Calculated properties

r²SCAN+D3(BJ) predicts that C$_{16}$H$_{11}$ClO [P1] (+0.75% strain applied along the [010] axis) has a V/N of 10 A^3/atom. Experimentally, unstrained C16H11ClO (P1) has a volume of 10.22 Å³/atom (100 K, diffraction).

rVV10 predicts that C$_{16}$H$_{12}$Se$_{2}$ [P2$_{1}$] has a V/N of 11 A^3/atom.

DFT-LDA gives WRuIr$_{2}$O$_{8}$ [Cmm2] (+2% strain applied along the [100] axis) a V/N of 11 A^3/atom.

WC gives Hf3NbFe4 [P4/mmm] a V/N of 15 A^3/atom.

r2SCAN meta-GGA gives In$_{2}$AlSb$_{3}$ [I4/mmm] a V/N of 27 A^3/atom.

MACE-MPA-0 (machine-learned potential) predicts that HfMnCoPt [Pmmm] (+0.5% biaxial strain parallel to (001)) has a V/N of 15 A^3/atom.

SevenNet-0 (machine-learned potential) predicts that ScCoZn [Imma] (-2% biaxial strain in the (100) plane) has a V/N of 15 A^3/atom.

GGA-PBEsol gives FePd$_{4}$Si$_{2}$ [R$\bar{3}$m] a V/N of 14 A^3/atom.

HSE06 hybrid DFT predicts that Ca$_{2}$AlBiO$_{6}$ [Fm$\bar{3}$m] has a V/N of 12 A^3/atom.

GGA-PBEsol gives La$_{3}$NbO$_{7}$ [Pnma] a V/N of 15 A^3/atom. As measured, it has a volume of 14.94 Å³/atom (diffraction).

PET-MAD-S 1.6 (machine-learned potential) gives InSb [Cmcm] (+1% biaxial strain parallel to (010)) (remark: doubtful) a V/N of 29 A^3/atom. As measured, unstrained InSb (F-43m) has a volume of 34.12 Å³/atom (diffraction).

GGA-PBEsol predicts that Ba$_{2}$GdSbO$_{6}$ [Fm$\bar{3}$m] has a V/N of 15 A^3/atom.

PET-MAD-S 1.6 (machine-learned potential) predicts that ε-FeSi [P2$_{1}$3] (-3% biaxial strain parallel to (110)) has a V/N of 10 A^3/atom.

r2SCAN meta-GGA predicts that Hf$_{5}$Mo$_{2}$ [I4/mmm] has a V/N of 20 A^3/atom.

GGA-PBEsol predicts that Ni$_{5}$Pd [P4/mmm] (magnetic ordering: ferromagnetic) has a V/N of 11 A^3/atom.

r2SCAN meta-GGA predicts that CuScTe$_{2}$ [I$\bar{4}$2d] has a V/N of 30 A^3/atom.

GGA-PBEsol gives Mn$_{2}$CrGa$_{3}$ [P4/mmm] (remark: not the ground state) a V/N of 13 A^3/atom.

HSE06+D3 gives CH$_{4}$N$_{2}$Te [P2$_{1}$/c] a V/N of 15 A^3/atom.

r²SCAN+D3(BJ) predicts that WSSe [P$\bar{6}$m2] (+1% biaxial strain parallel to (0001)) has a V/N of 20 A^3/atom.

r2SCAN meta-GGA gives SrRuTeO$_{6}$ [P312] a V/N of 14 A^3/atom.

GGA-PBEsol predicts that MoGaF$_{6}$ [Fm$\bar{3}$m] has a V/N of 15 A^3/atom.

r2SCAN meta-GGA predicts that Rh$_{3}$Pd$_{5}$ [I$\bar{4}$m2] has a V/N of 15 A^3/atom.

rVV10 gives CH$_{7}$B$_{3}$O [P$\bar{1}$] a V/N of 9 A^3/atom.

r2SCAN meta-GGA predicts that HfZrTi$_{2}$Ni$_{2}$Ru$_{2}$ [P$\bar{4}$m2] has a V/N of 15 A^3/atom.

r2SCAN meta-GGA predicts that hexagonal C40 TiSi$_{2}$ has a V/N of 14 A^3/atom. In the lab, TiSi2 (Fddd) shows a volume of 14.14 Å³/atom (diffraction).

r2SCAN meta-GGA predicts that half-Heusler URhSb has a V/N of 24 A^3/atom.

r2SCAN meta-GGA predicts that Ga$_{2}$AlP$_{3}$ [Cm] (at 4 gigapascals) has a V/N of 20 A^3/atom.

LAK gives NbWCN [P3m1] (at 12 gigapascals) a V/N of 11 A^3/atom.

optB88-vdW predicts that HfPtS$_{2}$Se$_{2}$ [Cm] has a V/N of 22 A^3/atom.

r2SCAN meta-GGA predicts that CsK$_{2}$TlCl$_{4}$ [P2/m] (+1% biaxial strain parallel to (010)) has a V/N of 35 A^3/atom.

GGA-PBEsol gives Sn2Ge3SSe4 [R3m] (+2.4% biaxial strain in the (10-10) plane) a V/N of 24 A^3/atom.

GGA-PBEsol predicts that MgZn$_{3}$Se$_{3}$Te [R3m] has a V/N of 25 A^3/atom.